Calculated properties

TiSi2-type RuAl2, pressure: 4 GPa | PBEsol | volume 13 Å³ per atom
Cd2HgS3 (space group Cmc21) | PBEsol | volume 25 Å³ per atom
wurtzite aluminum antimonide (space group P6_3mc), +1.5% equibiaxial strain in (0001) | r²SCAN | volume 30 Å³ per atom [experiment: unstrained AlSb (F-43m): volume 28.86 Å³/atom (diffraction)]
AuGeBi (space group P3m1) | HSE06 | volume 24 Å³ per atom
In3O2 (space group R-3m) | r²SCAN | volume 19 Å³ per atom
Fe3Al2Pb (space group P-3m1) | PBEsol | volume 13 Å³ per atom
TlTeS (space group P1) | N12 | volume 32 Å³ per atom
YPdP (space group F-43m) | HSE06 | volume 20 Å³ per atom
Lu2Si2O7 (space group C2/m), at 16 GPa | r2SCAN+rVV10 | volume 11 Å³ per atom [experiment: Lu2Si2O7 (C2/m) at ambient pressure: volume 12.51 Å³/atom (293 K, diffraction)]
Ba2LuAsO6 (space group Fm-3m) | AM05 | volume 14 Å³ per atom
mercuric oxide (space group P3_221) | r2SCAN+D3(BJ) | volume 16 Å³ per atom [experiment: HgO (Imm2): volume 16.13 Å³/atom (diffraction)]
PdFeOTe (space group P4/nmm), pressure: 4.5 GPa | mBEEF (remark: doubtful: it relaxed to a cell whose proportions differ from the given one's by over 8%) | volume 16 Å³ per atom